DFT results

Crystal	Symmetry	System	Theory	Remark	Result	experiment
Cd2ZnSe3	I4/mmm	constrained to the Eu2ZnSe3 lattice	PBE	-	average distance from each atom to its closest neighbor 2.687 Å; ⟨dNN⟩ (Cd site, 6-fold coordination) 3.058 Å	-
CaZn3O4	Amm2	(010) in-plane biaxial strain of -2%	MACE-MPA-0+D3(BJ) (machine-learned potential)	-	strain energy Es 6.051 meV/atom; average in-plane stress (σxx + σyy)/2 (tensile > 0) -3.507 GPa	-
ZrTi2CoSi4	Pm	-	PET-OMat-S (machine-learned potential)	-	lowest Γ-point phonon frequency excluding acoustic modes (imaginary reported as negative) 126.6 1/cm	-
cubic perovskite rubidium lead trichloride	Pm-3m	-	PBE	-	calculated band gap 2.19 eV	-
Ag4Se3	R-3m	-	PET-OMat-S (machine-learned potential)	without LO-TO splitting	highest Γ-point phonon frequency 121 1/cm	-
AlPO4 (aluminum phosphate)	I-4	-	PBEsol	-	density 2.141 g/cm3; average distance from each atom to its closest neighbor 1.568 Å; lattice parameter a 5.050 Å; c-axis length 7.417 Å; ⟨dNN⟩ (Al site, 4-fold coordination) 1.743 Å	AlPO4 (berlinite (α-quartz type), P3121): density = 2.618 g/cm³ (298 K, X-ray diffraction)
SrCdF4	P4/mmm	constrained to the SrPbF4 lattice	HSE06@PBE	-	calculated direct band gap 5.803 eV	-
GeAsSe	-	sheet, +1% uniaxial strain in its plane, at right angles to a shortest lattice vector	HSE06@PBE	-	valence band maximum below the vacuum level 6.18 eV	-
ordered Ga0.75Al0.25Sb	R3m	-	PET-MAD-S 1.6 (machine-learned potential)	-	mean atomic volume 29.1 Å^3/atom	-
MoTe2	-	sheet, -0.8% uniaxial strain in its plane, at right angles to a shortest lattice vector	PBEsol	-	average distance from each atom to its closest neighbor 2.700 Å; out-of-plane distance between the outermost atoms 3.620 Å; d_min(Mo–first shell) 2.700 Å; longest Mo bond length in the first coordination shell 2.706 Å; resulting in-plane strain in the transverse direction 0.179 %	-
15R-zinc sulfide	-	uniaxial [1-100] strain of -0.5%	PBE	-	mean atomic volume 20.1 Å^3/atom	unstrained ZnS (15-layer polytype, R3m): volume = 19.85 Å³/atom (diffraction)
Ge2VBiS5	P3m1	under 6 GPa	HSEsol	doubtful: the step to a band edge, which was taken from another method's bands, may not hold here	calculated band gap 0.27 eV	-
rock-salt TiN	Fm-3m	+1.5% biaxial strain in the (110) plane	GFN1-xTB (tight binding)	-	mean atomic volume 9.3 Å^3/atom	unstrained TiN (Fm-3m): volume = 9.49 Å³/atom (diffraction)
Ba3Eu3C2Bi2	P63/mmc	-	PBE+U	-	formation energy -0.19 eV per atom	-
Zr3Ge3N8	R3	constrained to the Zr3Si3N8 lattice	HSE06@PBE	-	calculated direct band gap 3.539 eV	-
ordered Ga0.5Al0.5Sb	Cm	shear strain of +6.75% between the [100] and [010] directions	PBE	-	average distance from each atom to its closest neighbor 2.676 Å; d_min(Al–first shell) 2.676 Å; longest Al bond length in the first coordination shell 2.707 Å	-
TiW	Cmmm	(001) in-plane biaxial strain of -1%	PBEsol	-	longest Ti bond length in the first coordination shell 2.724 Å; lattice strain perpendicular to the (001) planes 1.205 %	-
SnSi4C5	I-4m2	+1.5% biaxial strain in the (100) plane	GFN1-xTB (tight binding)	-	conduction-band effective mass 0.45 m₀	-
Rb2SnBrClI4	I4mm	-	PBEsol	without LO-TO splitting	highest Γ-point phonon frequency 263 1/cm	-
Cs4V2S5	Cm	-	PET-OMat-S (machine-learned potential)	-	mean atomic volume 43.6 Å^3/atom	-
SnBiSbSe4	-	isolated sheet	LDA	doubtful	electron affinity (EA) 5.21 eV	-
ordered Ta0.5Nb0.5W	F-43m	-	rev-vdW-DF2	without LO-TO splitting	highest Γ-point phonon frequency 235 1/cm	-
ordered InGa0.5Al0.5O3	P-6m2	-	RPBE	-	mean atomic volume 12.0 Å^3/atom	-
Mo4N3	I4/mmm	-	AM05	-	mean atomic volume 10.7 Å^3/atom	-
rock-salt scandium nitride	Fm-3m	-	LAK	-	mean atomic volume 11.6 Å^3/atom	volume = 11.46 Å³/atom (diffraction)
HfVO4	Cmmm	(001) in-plane biaxial strain of -3%	PBEsol	-	longest V bond length in the first coordination shell 1.967 Å; lattice strain perpendicular to the (001) planes 2.604 %	-
TaNbSe5	I4mm	-	LDA	-	DOS within ~0.2 eV of EF 0.527 states/eV per atom	-
RbMgHBr2	Pmmm	-	LDA	-	formation energy -1.50 eV per atom	-
InGa4AlSb6	P3m1	-	PBEsol	-	mean atomic volume 29.7 Å^3/atom	-
Sc2GeSiO7	Cm	shear strain of +1.5% between the [010] and [001] directions	PBE	-	average distance from each atom to its closest neighbor 1.764 Å; d_min(Sc–first shell) 2.064 Å; longest Sc bond length in the first coordination shell 2.252 Å	-
PtAuZn2Ge2	R3m	-	PBE	-	mean atomic volume 19.0 Å^3/atom	-
ordered Ge0.25Sn0.75O	P4mm	-	vdW-DF-cx	-	conduction-band effective mass 0.25 m₀	-